Computed values

monoclinic strontium germanate (space group P21/c)
functional: DD-RSH-CAM
theoretical fundamental gap at the DD-RSH-CAM level: 7.22 eV
measured: SrGeO3 (cubic perovskite, Pm-3m): band gap 2.7 eV

tetragonal Hg3TeI4 (space group I-4m2)
functional: DD-RSH-CAM
theoretical fundamental gap at the DD-RSH-CAM level: 1.94 eV

Ba(SeCN)2 (space group C2/c)
functional: DD-RSH-CAM
theoretical fundamental gap at the DD-RSH-CAM level: 6.01 eV

InSbO3 (space group R-3)
functional: DD-RSH-CAM
theoretical fundamental gap at the DD-RSH-CAM level: 1.87 eV

orthorhombic silicon monotelluride (space group Cmc21)
functional: DD-RSH-CAM
theoretical fundamental gap at the DD-RSH-CAM level: 0.97 eV
measured: SiTe (amorphous): optical gap 1.24 eV (mobility edge to mobility edge transition, pump-probe reflectivity)

berlinite-type gallium phosphate
functional: DD-RSH-CAM
theoretical fundamental gap at the DD-RSH-CAM level: 9.58 eV
measured: band gap 7.1 eV

orthorhombic MgBe2Se3 (space group Cmc21)
functional: DD-RSH-CAM
theoretical fundamental gap at the DD-RSH-CAM level: 4.96 eV

NaAlTe2 (space group I4/mcm)
functional: DD-RSH-CAM
theoretical fundamental gap at the DD-RSH-CAM level: 2.39 eV

tetragonal Al2SiTe (space group I-42d)
functional: DD-RSH-CAM
theoretical fundamental gap at the DD-RSH-CAM level: 1.66 eV

tetragonal Ba3Ga2O6 (space group I4/mmm)
functional: DD-RSH-CAM
theoretical fundamental gap at the DD-RSH-CAM level: 3.74 eV

tetragonal ordered BeTe0.5Se0.5 (space group I-42d)
functional: DD-RSH-CAM
theoretical fundamental gap at the DD-RSH-CAM level: 3.12 eV

monoclinic lead phosphate (space group C2/c)
functional: DD-RSH-CAM
theoretical fundamental gap at the DD-RSH-CAM level: 6.17 eV

δ′-strontium metasilicate (space group P21/c)
functional: DD-RSH-CAM
theoretical fundamental gap at the DD-RSH-CAM level: 8.76 eV

Li2TeO4 (space group P4122)
functional: DD-RSH-CAM
theoretical fundamental gap at the DD-RSH-CAM level: 6.66 eV

rutile SnO2 (space group P42/mnm)
functional: DD-RSH-CAM
theoretical fundamental gap at the DD-RSH-CAM level: 3.81 eV
measured: band gap 3.5 eV (approximate)

2H-silicon carbide
functional: DD-RSH-CAM
theoretical fundamental gap at the DD-RSH-CAM level: 3.43 eV
measured: band gap 3.2 eV (2H)